[MACE-MPA-0+D3(BJ) (machine-learned potential)] TiHf3O8 (space group No. 71): energy of mixing ΔE_mix (reference states: TiO2 and HfO2, both in space group P42/mnm) = 22.39 meV/atom
[DFT (LDA)] PbF2 (space group No. 225), (111) surface plane, 17.0 Å film: ionization potential (IP) = 6.67 eV
[DFT-PBE] Zn4CdTe5 (space group No. 119), (100) surface plane, 4.4 Å film: average distance from each atom to its closest neighbor = 2.621 Å, geometric slab thickness excluding atomic radii = 2.837 Å, shortest nearest-neighbor distance = 2.597 Å
[DFT-PBE] PtBi2 (space group I4/mmm), (100) surface, 6.8 Å film: electronic density of states near the Fermi level (within about 0.2 eV) = 0.578 states/eV per atom
[DFT-PBEsol] ZrN (space group No. 194): electronic density of states near the Fermi level (within about 0.2 eV) = 0.367 states/eV per atom
[DFT-r2SCAN] SnGa2Ag9 (space group No. 147), neutral interstitial tin (Sn(i)), 36-atom cell, from the pure elements (remark: doubtful: the cell, or its vacuum, may be too small for this result): defect formation energy = 1.68 eV
[DFT-PBEsol] Nb2SrBa3O9 (space group No. 164), fluorine-for-oxygen substitution (F(O)) (6-fold site), 1 in 18: cell length a = 5.953 Å, unit-cell parameter c = 7.505 Å, mean distance between the dopant and its 2 nearest neighbours = 2.280 Å, change in average atomic volume = -0.565 %
[optB88-vdW] MoWS2Se2 (space group No. 187), neutral sulfur-site vacancy (V(S)), under -1.5% of biaxial strain in the (0001) plane (on the ordered crystal's own axes), 24-atom cell: computed max. energy gap near EF = 0.432 eV, computed gap between the highest occupied and lowest unoccupied levels = 0.432 eV; vs measured: MoWS2Se2 (alloy, P63/mmc): optical gap 1.74 eV (nanostructure, UV-Vis absorbance)
[DFT-PBEsol] SnV6Sb (space group No. 200) (remark: doubtful): electronic density of states near the Fermi level (within about 0.4 eV) = 0.970 states/eV per atom
[PBE+D3] CuAgF4 (space group No. 14), nanosheet, 1 layer: ΔHf = -1.21 eV per atom
[SevenNet-0 (machine-learned potential)] MgZn4O5 (space group C2/m): atomic volume = 10.1 Å³/atom
[DFT-r2SCAN] WGeSi (space group No. 65), (100) surface plane, 9.3 Å film: E_vac − EF = 4.44 eV